{"formula": "orthorhombic MgCdCrO4", "sg": "Imma, no. 74", "xc": "r2SCAN", "max. atomic spin moment ms [μ_B]": 2.350}
{"formula": "cubic Zr6Fe16GeSi6", "sg": "Fm-3m, no. 225", "xc": "PBE", "net magnetic moment μ [μB per atom]": 0.20}
{"formula": "SrMgSe2", "sg": "R-3m", "case": "+1.5% biaxial strain in the (0001) plane", "xc": "PBEsol+D3", "strain energy Es [meV per atom]": 3.566, "average in-plane stress (tensile positive) [GPa]": 1.457}
{"formula": "ZnGeN2", "sg": "P21/c", "case": "+2% uniaxial strain along [100]", "xc": "LDA", "effective mass of electrons [mₑ]": 0.21}
{"formula": "WMoO6", "sg": "Pmm2", "case": "+1% biaxial strain in the (010) plane", "xc": "PET-OMat-S (machine-learned potential)", "strain energy Es [meV per atom]": 3.281, "average in-plane stress (tensile positive) [GPa]": 3.551}
{"formula": "SrHfCu10", "sg": "P6/mmm", "xc": "PBEsol0", "calculated band gap [eV]": 0.00}
{"formula": "tetragonal CaF2", "sg": "P4_2/mnm, no. 136", "xc": "PBE", "remark": "doubtful: it includes the strain energy of another functional's geometry", "ΔE vs. fluorite phase [meV per atom]": 38.38}
{"formula": "orthorhombic Sr3ZrHfTiO9", "sg": "Amm2, no. 38", "case": "(100) biaxial strain, ε = +1.5%", "xc": "revPBE", "calculated minimum direct band gap [eV]": 2.877}
{"formula": "orthorhombic GeWO5", "sg": "Amm2, no. 38", "xc": "PET-OMat-S (machine-learned potential)", "polycrystalline shear modulus in the Voigt-Reuss-Hill approximation [GPa]": 77.13, "E_Hill [GPa]": 200.4}
{"formula": "B2 YIr", "sg": "Pm-3m, no. 221", "xc": "PBEsol", "remark": "without LO-TO splitting", "ω_max(Γ) [cm^-1]": 150}
{"formula": "monoclinic InVN2Cl2", "sg": "Cm, no. 8", "case": "(100) biaxial strain, ε = -2%", "xc": "PBE+D3(BJ)", "calculated minimum direct band gap [eV]": 1.476}
{"formula": "tetragonal Ba2YTaO6", "sg": "P4/mmm, no. 123", "xc": "PBEsol", "calculated minimum direct band gap [eV]": 2.436, "experiment": "Ba2YTaO6 (Fm-3m): band gap 4.6 eV (powder, diffuse reflectance)"}
{"formula": "monoclinic Al3AgSn", "sg": "Cm, no. 8", "xc": "PBE", "density of states N(E) averaged over approximately EF ± 0.2 eV [states/eV per atom]": 0.395}
{"formula": "orthorhombic Zn3SSeTe", "sg": "Imm2, no. 44", "xc": "optB88-vdW", "remark": "doubtful: it includes the strain energy of another functional's geometry", "ΔEf [eV atom⁻¹]": -0.64}
{"formula": "PdCrO2", "sg": "R-3m", "case": "+1.2% shear strain between [0001] and [1-100]", "xc": "PBE", "remark": "not the ground state", "net magnetic moment μ [μB per atom]": 0.72}
{"formula": "Ta3Nb2C5", "sg": "C2/m", "case": "+2% biaxial strain in the (001) plane", "xc": "PBEsol", "V/N [Å³/atom]": 11.3}
{"formula": "tetragonal ordered Sn0.5Si0.5O2", "sg": "I4_1/amd, no. 141", "xc": "PBEsol", "V/N [Å³/atom]": 10.7}
{"formula": "antifluorite Mg2Sn", "sg": "Fm-3m", "case": "at 1 GPa", "xc": "PBEsol", "V/N [Å³/atom]": 25.2, "experiment": "Mg2Sn (Fm-3m) at ambient pressure: volume 25.73 Å³/atom (diffraction)"}
{"formula": "Nb5Al2C3", "sg": "R-3m", "case": "+2.25% biaxial strain in the (0001) plane, other dimensions held", "xc": "PBEsol", "mean nearest-neighbour distance [Å]": 2.334, "d_min(C–first shell) [Å]": 2.182, "longest C–X distance (X = first-shell neighbor) [Å]": 2.251}
{"formula": "orthorhombic NbCoP", "sg": "Pnma, no. 62", "xc": "PBE", "lattice parameter a [Å]": 6.142, "cell length b [Å]": 3.607, "lattice constant c [Å]": 6.975}
{"formula": "2H-SnS2", "sg": "P-3m1", "xc": "GW (G₀W₀@PBE)", "calculated minimum direct band gap [eV]": 2.503, "experiment": "smallest direct gap 2.88 eV (optical measurement)"}
{"formula": "marcasite-type OsP2", "xc": "GW (G₀W₀@LDA)", "calculated band gap [eV]": 0.59, "experiment": "band gap 1.2 eV (powder, 300 K, optical reflectance)"}
{"formula": "β-NiAl", "xc": "PBE", "bulk modulus B0 [GPa]": 160, "experiment": "bulk modulus 166 GPa"}
{"formula": "rhombohedral HfTaCSi", "sg": "R3m, no. 160", "xc": "LAK", "remark": "doubtful: it includes the strain energy of another functional's geometry", "ΔEf [eV atom⁻¹]": -0.49}
{"formula": "SnZrGe2O8", "sg": "Pmm2", "xc": "HSE06@PBE", "calculated band gap [eV]": 2.28}
{"formula": "rutile TiO2", "case": "(001) biaxial strain, ε = +1.5%", "xc": "Buckingham (force field)", "strain energy Es [meV per atom]": 6.235, "average in-plane stress (tensile positive) [GPa]": 6.434}
{"formula": "ordered PtSe0.25S1.75", "case": "2D form, +0.5% equibiaxial in-plane strain", "xc": "HSE06@PBE", "calculated minimum direct band gap [eV]": 2.647}
{"formula": "4H-GeC", "case": "(0001) biaxial strain, ε = -2%", "xc": "SCAN", "direction-averaged hole mass mh (harmonic mean) [mₑ]": 0.437, "strain energy Es [meV per atom]": 17.37, "average in-plane stress (tensile positive) [GPa]": -11.34}
{"formula": "hexagonal Ti7Nb2", "sg": "P-6m2, no. 187", "case": "+0.8% [0001] uniaxial strain", "xc": "PBE", "V/N [Å³/atom]": 17.4}
{"formula": "rhombohedral ordered Ga0.5Al0.5P", "sg": "R3m, no. 160", "case": "R3m ordered phase, 12% dissimilar pairs", "xc": "PBE", "V/N [Å³/atom]": 20.9}
{"formula": "monoclinic ordered TiGe0.25Si1.75", "sg": "C2, no. 5", "xc": "revTPSS", "remark": "doubtful: it includes the strain energy of another functional's geometry", "ΔEf [eV atom⁻¹]": -0.70}
{"formula": "KNa4LiSb2", "sg": "R-3m", "xc": "SevenNet-0+D3(BJ) (machine-learned potential)", "bulk modulus B0 [GPa]": 20}